Computed values

We ran PBEsol on Ra₂LaOsO₆ in Fm3̄m (remark: not the ground state) and found that its net magnetization is 0.3 μ_B/atom.
We ran LDA on AuCrSe₂ in R3m and found that its net magnetization is 0.7 μ_B/atom.
We ran PBEsol+SOC on YVOSe₂ in C2/m and found that its net magnetization is 0.4 μ_B/atom.
We ran PBEsol on CaIrPtO₆ in P312 and found that its net magnetization is 0.3 μ_B/atom.
We ran r²SCAN on Ni₃Zn₃Si in R3̄m (keeping the Ni₃Zn₃Ga lattice) and found that its net magnetization is 0.0 μ_B/atom.
We ran LDA on Co₃CdN in Pm3̄m and found that its net magnetization is 0.6 μ_B/atom.
We ran optB86b-vdW on InGaAlVAs₄ in Pm (+2.4% uniaxial strain parallel to [100]) and found that its net magnetization is 0.2 μ_B/atom.
When unstrained MnGaGe (P4/nmm) is measured, the saturation moment per atom is 0.5533 μB (4.2 K, saturation magnetization). When MnGaGe in P4/nmm (-0.8% uniaxial strain along [100]) is calculated with AM05, the net magnetization is 0.6 μ_B/atom.
We ran HSE06 on CoMn in Pm-3m and found that its net magnetization is 2.9 μ_B/atom.
We ran PBEsol+SOC on Fe₂Co₃Si in P3̄m1 and found that its net magnetization is 1.6 μ_B/atom.
We ran PBEsol on Mn₆InGaC₂ in Fm3̄m (-2% uniaxial strain parallel to [001]) and found that its net magnetization is 0.8 μ_B/atom.
When LaPdMnGe₂ in I4̄m2 is calculated with HSE06, the net magnetization is 0.9 μ_B/atom.